Computed values

compound  symmetry  system  functional  computed bandgap energy [eV]  experimental value
InSe (indium selenide)  -  atomically thin sheet, bilayer, one layer rotated by 180°, Se at the hollow site  rev-vdW-DF2  0.84  -
InGaS₂ (indium gallium sulfide)  -  atomically thin sheet, 180°-twisted bilayer, S-on-S stacking  HSE06+D3(BJ)  2.46  -
Li4In2SbAs  P4/mmm  1 + 1 superlattice  MS2  0.00  -
vacancy-ordered double perovskite Rb2SnCl6  Fm-3m  -  r2SCAN  3.01  optical gap 4.42 eV (powder, diffuse reflectance)
Ta₃Sn intermetallic  Pm3̄n  -  SCAN  0.00  band gap 0 eV (A15, a metal, no gap)
MoWSe2Te2  P-6m2  1 + 1 superlattice  HSE06@PBE  1.09  -
CrSe2  -  sheet  rVV10  0.00  -
MgAgAs-type TiPtGe  -  -  HSE06  1.70  -
Sr₂Pd₄As₂SbP  P4mm  superlattice with a 1 + 1 repeat  LDA  0.00  -
InS  -  sheet, two layers, turned 180°, S over In  HSE06@PBE  2.17  -
BN  -  sheet  PBE+D2  4.68  -
MoTe2  -  sheet, two layers, turned 180°, Te over a hollow  PBEsol  1.07  -
CdZnSeS  Pmm2  superlattice with a 1 + 1 repeat  GW (G0W0 from PBE)  1.63  Cd0.5Zn0.5S0.5Se0.5 (wurtzite, P63mc): band gap 2.45 eV (film, 300 K, optical transmission)
zinc-blende GaP  -  -  PBE+D3(BJ)  1.59  band gap 2.24 eV (300 K)
Co₂NiPdSi₃Ge  Pm  superlattice with a 1 + 1 repeat  PBE  0.00  -
MoSiC₂  P6₃mc  -  PBE+SOC  0.00  -